cubic Sc2O3 (Ia-3)
functional: SevenNet-l3i5+D3(BJ) (machine-learned potential)
mean atomic volume: 12.0 Å³/atom
experimental value: volume 11.96 Å³/atom (diffraction)

BC2N (Pmm2)
functional: PBE
static εr: 7.0

VMo2N3 (P-6m2)
functional: SevenNet-0 (machine-learned potential)
remark: without LO-TO splitting
top zone-centre optical mode: 444 cm-1

RbNaO (P4/nmm), 6 GPa
functional: LDA
calculated band gap: 1.57 eV

InAgTe2 (P-42_1m), under biaxial strain of +4.5% in the (100) plane
functional: r2SCAN
energy difference ΔE with respect to the unstrained lattice: 18.23 meV atom⁻¹
average of the two in-plane principal stresses (tension taken as positive): 2.062 GPa

ScGe2SbTe5 (P3m1), under biaxial strain of +0.75% in the (0001) plane
functional: GLLB-SC
reciprocal of the direction-averaged inverse hole effective mass: 0.136 m_e

Mg3CdZn2O6 (P3m1), +1% uniaxial deformation along [11-20]
functional: SevenNet-l3i5 (machine-learned potential)
mean atomic volume: 13.1 Å³/atom

LuTaO4 (P-4m2)
functional: r2SCAN
remark: doubtful
average electron effective mass: 0.73 m_e

AlPO4 (I-4)
functional: LDA
mean atomic volume: 14.4 Å³/atom
experimental value: volume 12.94 Å³/atom (diffraction)

BaMnPbSb (Imm2), lattice fixed to that of BaMnPbBi
functional: PBE
nearest-neighbor distance averaged over all atoms: 3.116 Å
mean first-shell distance ⟨R⟩ for the Sb site: 3.301 Å

La3AgSiS7 (P6_3), -0.75% uniaxial deformation along [0001]
functional: PET-OMat-S (machine-learned potential)
energy difference ΔE with respect to the unstrained lattice: 0.309 meV atom⁻¹
σ (uniaxial, tension positive): -0.586 GPa

TiSi3O8 (Immm)
functional: rigid-ion Morse (force field)
mean atomic volume: 8.9 Å³/atom

PbGe11 (P3m1)
functional: PET-MAD-S 1.6 (machine-learned potential)
remark: without LO-TO splitting
top zone-centre optical mode: 280 cm-1

cubic perovskite SrCoO3, ferromagnetic (001) sheets with alternating magnetization
functional: PBE
mass density: 5.685 g/cm³
nearest-neighbor distance averaged over all atoms: 2.066 Å
experimental value: SrCoO3 (perovskite, Pm-3m): density 5.605 g/cm³ (from unit-cell volume)

SrSiS3 (R3m)
functional: rev-vdW-DF2
ΔHf: -0.75 eV atom⁻¹

CaCu2P2 (I4/mmm)
functional: PBEsol
ΔHf: -0.62 eV atom⁻¹

NaLaTi2O6 (I-42m), (100) biaxial strain, ε∥ = +2.4%, ε⊥ = 0
functional: PBE
energy difference ΔE with respect to the unstrained lattice: 15.69 meV atom⁻¹
average of the two in-plane principal stresses (tension taken as positive): 8.830 GPa

Zn3CdTe4 (P6_3mc)
functional: LDA
remark: doubtful: it includes the strain energy of another functional's geometry
ΔHf: -0.23 eV atom⁻¹

HgZnGaSb2 (P2/m)
functional: PBE
density of states within about 0.2 eV of the Fermi energy: 0.438 states/eV per atom

HgInAl (F-43m)
functional: PBE
compression modulus: 41 GPa

Li2SbBiO6 (R3)
functional: PET-OMAD-S+D3(BJ) (machine-learned potential)
Voigt–Reuss–Hill shear modulus: 31.29 GPa
Hill Young's modulus EH: 82.91 GPa
elastic constant C11: 202.9 GPa
elastic constant C12: 89.96 GPa
elastic constant C13: 24.63 GPa
elastic constant C33: 98.96 GPa

CuCl2, 2D sheet, uniaxial strain εyy = -3%, y in-plane and ⊥ shortest lattice vector
functional: PBE
remark: doubtful
E_vac − E_CBM: 6.38 eV

Ge2CoZnS4 (P4/mmm)
functional: optB86b-vdW
calculated band gap: 0.00 eV

CrMoS6 (P4/mmm), 4 GPa
functional: PET-OMat-S (machine-learned potential)
mean atomic volume: 23.2 Å³/atom

HfZrO4 (Pmmn), -1% biaxial strain in the (001) plane
functional: PBEsol
longest Zr–X distance (X = first-shell neighbor): 2.063 Å
strain perpendicular to the (001) plane: 0.451 %

Hf2Zr2C3N (R-3m), (0001) biaxial strain, ε∥ = -3.6%, ε⊥ = 0
functional: PBEsol
calculated band gap: 0.00 eV

graphite (C) (P63/mmc), -0.8% biaxial strain in the (0001) plane
functional: rev-vdW-DF2
strain perpendicular to the (0001) plane: -0.163 %

Li2LuCl5 (I4/m), -1.5% uniaxial deformation along [110]
functional: MACE-MPA-0+D3(BJ) (machine-learned potential)
mean atomic volume: 23.2 Å³/atom

GeScSb3Te7 (P3m1)
functional: rev-vdW-DF2
reciprocal of the direction-averaged inverse hole effective mass: 0.128 m_e

OsFeSb3As (Pm)
functional: LDA (VWN)
remark: doubtful
density of states within about 0.2 eV of the Fermi energy: 0.290 states/eV per atom

In2Ga2AlAs5 (C2)
functional: PBEsol+D3(BJ)
remark: doubtful: the gap is so narrow that the bands may be inverted
reciprocal of the direction-averaged inverse hole effective mass: 0.064 m_e

perovskite KMgF3 (Pm-3m)
functional: PBE+D3(BJ)
VRH Poisson's ratio: 0.232
polycrystalline longitudinal sound velocity: 6.615 km s⁻¹
vt (polycrystal): 3.908 km s⁻¹
Debye temperature from elastic constants: 549.9 K
experimental value: Poisson's ratio 0.234 (cubic perovskite, 298 K, Hill average of single-crystal elastic constants, ultrasonic pulse), longitudinal speed of sound 6.669 km/s (cubic perovskite, 293 K, Hill average of single-crystal elastic constants, ultrasonic pulse), transverse speed of sound 3.934 km/s (perovskite, single crystal, 293 K, Hill average of single-crystal constants, ultrasonic pulse), Debye temperature 556.5 K (perovskite, single crystal, 293 K, from elastic constants, from Hill average velocities, ultrasonic pulse)